At the r2SCAN meta-GGA level, orthorhombic BaPbTi2O6 (Amm2, #38) shows a cell volume per atom of 12.8 Å3/atom.
At the r2SCAN meta-GGA level, hexagonal Ti4Al3 (P6/mmm, #191) (-1% axial strain in the [11-20] direction) shows a cell volume per atom of 16.1 Å3/atom.
At the EAM (force field) level, cubic Co7Al (Fm-3m, #225) shows a cell volume per atom of 11.7 Å3/atom.
According to HSE06 hybrid DFT, hexagonal Pd5AuSn3 (P63/mcm, #193) (under 2.5 GPa) has a cell volume per atom of 16.8 Å3/atom.
At the SOGGA level, cubic Mn2CoIn (F-43m, #216) (remark: doubtful) shows a cell volume per atom of 13.1 Å3/atom.
At the revPBE0 level, trigonal Hg3Zn5S6Te2 (P3m1, #156) (+1% axial strain in the [0001] direction) shows a cell volume per atom of 24.9 Å3/atom.
At the rMS-RPBEl level, trigonal Pt2Al3 (P-3m1, #164) (+1.2% axial strain in the [0001] direction) shows a cell volume per atom of 16.1 Å3/atom.
At the HSE06 hybrid DFT level, trigonal Ta2NbSiC4 (P3m1, #156) shows a cell volume per atom of 13.0 Å3/atom.
At the HSE06 hybrid DFT level, cubic NaTaF6 (Fm-3m, #225) ((111) plane strained biaxially by +1%) shows a cell volume per atom of 18.7 Å3/atom.
Measurements on C18H10Cl2O2S2 (P-1) at ambient pressure find a volume of 11.20 Å³/atom (130 K, diffraction). According to r2SCAN+D3(BJ), C18H10Cl2O2S2 (P-1) (at 2 GPa) has a cell volume per atom of 9.9 Å3/atom.
According to mBEEF, tetragonal SbSeO (I4/mmm, #139) has a cell volume per atom of 19.2 Å3/atom.
At the DFT (PBEsol) level, orthorhombic NbIr2 (Cmcm, #63) shows a cell volume per atom of 15.0 Å3/atom.
Measurements on PdSi (Pnma) find a volume of 14.65 Å³/atom (diffraction). At the PET-OMat-S (machine-learned potential) level, MnP-type PdSi (Pnma) shows a cell volume per atom of 15.1 Å3/atom.
Experimentally, unstrained Ta2O5 (Pmmm) has a volume of 12.73 Å³/atom (diffraction). According to HSE06 hybrid DFT, monoclinic Ta2O5 (C2/m, #12) ((010) plane strained biaxially by -2.25%) has a cell volume per atom of 17.6 Å3/atom.
Experiment gives AgGaS2 (I-42d) a volume of 21.15 Å³/atom (diffraction). According to r2SCAN meta-GGA, chalcopyrite AgGaS2 (I-42d, #122) has a cell volume per atom of 21.5 Å3/atom.
At the PET-MAD-S 1.6 (machine-learned potential) level, trigonal Hg3Zn5S7Se (P3m1, #156) shows a cell volume per atom of 22.3 Å3/atom.
At the PET-OMat-S (machine-learned potential) level, orthorhombic RuPt (Pmma, #51) shows a cell volume per atom of 14.7 Å3/atom.
Experimentally, Bi3S3O2 (I4/mmm) at ambient pressure has a volume of 20.31 Å³/atom (diffraction). According to PET-OMAD-S+D3(BJ) (machine-learned potential), tetragonal Bi3S3O2 (I4/mmm, #139) (under 3 GPa) has a cell volume per atom of 18.8 Å3/atom.
At the DFT (PBEsol) level, Ni3AlAg2Cu9 (Cm) shows a cell volume per atom of 12.1 Å3/atom.
Experiment gives PbZrO3 (Pbam) a volume of 14.27 Å³/atom (100 K, diffraction). At the r2SCAN meta-GGA level, monoclinic PbZrO3 (P21/m, #11) shows a cell volume per atom of 14.0 Å3/atom.
According to HSE06 hybrid DFT, rhombohedral K2InSbI6 (R3, #146) has a cell volume per atom of 47.1 Å3/atom.
As measured, CO2 (Pa-3) at ambient pressure has a volume of 14.82 Å³/atom (150 K, diffraction). According to rVV10, tetragonal CO2 (P42/mnm, #136) (under 2 GPa) has a cell volume per atom of 12.3 Å3/atom.
According to r2SCAN meta-GGA, Mg2RuFeO6 (R3) (R3 order with 77% unlike pairs) (remark: doubtful) has a cell volume per atom of 10.2 Å3/atom.
According to PET-OMat-S (machine-learned potential), Sc6In2N (Fm-3m) has a cell volume per atom of 20.5 Å3/atom.